- PrAu2Al2 [P4/nmm], +1.5% biaxial strain in the (110) plane: DFT-PBEsol cell length a 4.363 Å, c-axis lattice parameter 10.53 Å, ρ 9.756 g/cc, ⟨d$_{NN}$⟩ 2.690 Å, shortest Au–neighbor distance in the first coordination shell 2.503 Å, longest Au–neighbour distance in the first coordination sphere 2.584 Å
- hausmannite (Mn$_3$O$_4$): DFT-PBEsol (remark: not the ground state) cell length a 5.755 Å, c-axis lattice parameter 9.360 Å, ρ 4.903 g/cc, ⟨d$_{NN}$⟩ 1.942 Å, shortest O–neighbor distance in the first coordination shell 1.931 Å, longest O–neighbour distance in the first coordination sphere 2.003 Å [observed: a = 5.75, c = 9.42 Å (tetragonal), density 4.84 g/cm³ (tetragonal, 298 K)]
- La$_4$Y$_2$O$_9$ [C2/m], -0.75% biaxial strain in the (100) plane: DFT (r2SCAN) cell length a 13.81 Å, b-axis length 3.820 Å, c-axis lattice parameter 8.908 Å, ρ 6.351 g/cc, ⟨d$_{NN}$⟩ 2.328 Å, shortest La–neighbor distance in the first coordination shell 2.334 Å
- CuBiAsCl [P3m1]: PBE+D3(BJ) cell length a 3.885 Å, c-axis lattice parameter 8.173 Å, ρ 5.953 g/cc, ⟨d$_{NN}$⟩ 2.445 Å
- Hg$_3$SO$_6$ [P3$_1$21], -1.2% biaxial strain in the (0001) plane: r²SCAN+D3(BJ) cell length a 7.012 Å, c-axis lattice parameter 10.15 Å, ρ 8.413 g/cc, ⟨d$_{NN}$⟩ 1.783 Å, shortest O–neighbor distance in the first coordination shell 1.472 Å, longest O–neighbour distance in the first coordination sphere 2.123 Å [observed: unstrained Hg3SO6 (schuetteite, P3121): density 8.18 g/cm³ (synthetic, specific gravity); unstrained Hg3SO6 (P3121): a = 7.05, c = 10.02 Å (X-ray oscillation and Weissenberg photographs)]
- Cd$_4$CuGaO$_6$ [P2/m]: DFT-PBEsol cell length a 5.552 Å, b-axis length 3.283 Å, c-axis lattice parameter 7.979 Å, ρ 7.770 g/cc, ⟨d$_{NN}$⟩ 2.122 Å, angle β between the conventional lattice vectors a and c 93.97 deg
- EuRh$_6$Pb$_6$ [Cmcm]: PBE+U cell length a 9.156 Å, b-axis length 20.09 Å, c-axis lattice parameter 5.811 Å
- TaMoC$_2$ [P4/mmm]: DFT-PBE cell length a 3.128 Å, c-axis lattice parameter 4.425 Å, ρ 11.54 g/cc, ⟨d$_{NN}$⟩ 2.212 Å
- TiSe$_2$O$_6$ [P2$_1$/c]: DFT-PBE cell length a 4.894 Å, b-axis length 8.471 Å, c-axis lattice parameter 7.119 Å, ρ 3.683 g/cc, ⟨d$_{NN}$⟩ 1.746 Å, angle β between the conventional lattice vectors a and c 112.7 deg [observed: a = 4.741, b = 8.255, c = 6.755 Å (crystal structure determination, on the paper's own axes)]
- RuPdNi$_2$Ge$_4$ [Pm]: DFT-PBE cell length a 5.734 Å, b-axis length 3.281 Å, c-axis lattice parameter 6.306 Å, ρ 8.613 g/cc, ⟨d$_{NN}$⟩ 2.430 Å, angle β between the conventional lattice vectors a and c 90.23 deg
- ordered Sn$_{0.125}$Si$_{0.375}$Ge$_{0.5}$ [P3m1], +0.5% biaxial strain in the (11-20) plane: DFT-PBEsol cell length a 4.023 Å, c-axis lattice parameter 13.27 Å, ρ 4.424 g/cc, ⟨d$_{NN}$⟩ 2.434 Å, shortest Sn–neighbor distance in the first coordination shell 2.524 Å, longest Sn–neighbour distance in the first coordination sphere 2.593 Å
- Cd$_5$Zn$_2$SSe$_6$ [R3m], +4.5% biaxial strain in the (10-10) plane: DFT-PBEsol cell length a 4.085 Å, c-axis lattice parameter 75.39 Å, ρ 5.263 g/cc, ⟨d$_{NN}$⟩ 2.559 Å, shortest S–neighbor distance in the first coordination shell 2.560 Å, longest S–neighbour distance in the first coordination sphere 2.587 Å